First-principles data

When Li2SnPbI6 (P4/mmm) is calculated with PET-MAD-S 1.6 (machine-learned potential), the lowest zone-centre optic mode frequency (negative when imaginary) is -163.5 cm⁻¹.
When Sn2AuCo5 (Amm2) is calculated with GGA-PBEsol, the computed band gap is 0.00 eV.
When PdPtCo2 (Cmmm) (+2% [001] uniaxial strain) is calculated with GGA-PBE, the maximum distance from Pt to its first-shell neighbors is 2.734 Å and the average strain perpendicular to the loading direction is -0.547 %.
We ran r²SCAN on MgPd (P4/mmm) and found that its computed band gap is 0.00 eV.
Measurements on Ru2GdGe2 (I4/mmm) find a saturation moment per atom of 1.4 μB (in a saturating field, 2 K, vibrating-sample magnetometry). When Ru2GdGe2 (I4/mmm) is calculated with r²SCAN, the net magnetization is 1.44 μB per atom.
When ordered ZnS0.75Se0.25 (Pm) is calculated with mBJ, the directionally averaged hole effective mass (harmonic mean) is 0.594 m_e.
In experiments on unstrained ScN (Fm-3m), the volume is 10.94 Å³/atom (diffraction). When rock-salt ScN (Fm-3m) (+2% uniaxial strain along [001]) is calculated with GGA-PBE, the cell volume per atom is 11.6 Å3/atom.
We ran non-SCC DFTB (tight binding) on 21R-SiC (R3m) and found that its total energy with respect to the P63mc structure is -1.47 meV atom⁻¹.